Simulation summary

compound & symmetry & system & experimental value & method & remark & result \\
\hline
silver cadmium thorium telluride (Ag$_{2}$CdThTe$_{4}$) & #10 & - & - & r2SCAN & doubtful & mean electronic relative permittivity 12.55; long-wavelength refractive index (mean over directions) 3.542 \\
A15 GeNb$_{3}$ & - & uniaxial [110] strain of -1.5% & unstrained GeNb3 (Pm-3n): volume 17.25 Å³/atom (diffraction) & SevenNet-l3i5 (machine-learned potential) & - & volume 17.3 Å³/atom \\
Nb-W compound NbW$_{3}$ & #123 & - & - & AM05 & - & density of states within about 0.2 eV of the Fermi level 0.395 states/eV per atom; mean Fermi velocity 7.926 10⁵ m/s \\
NOSrY & #123 & - & - & WC & - & volume 15.5 Å³/atom \\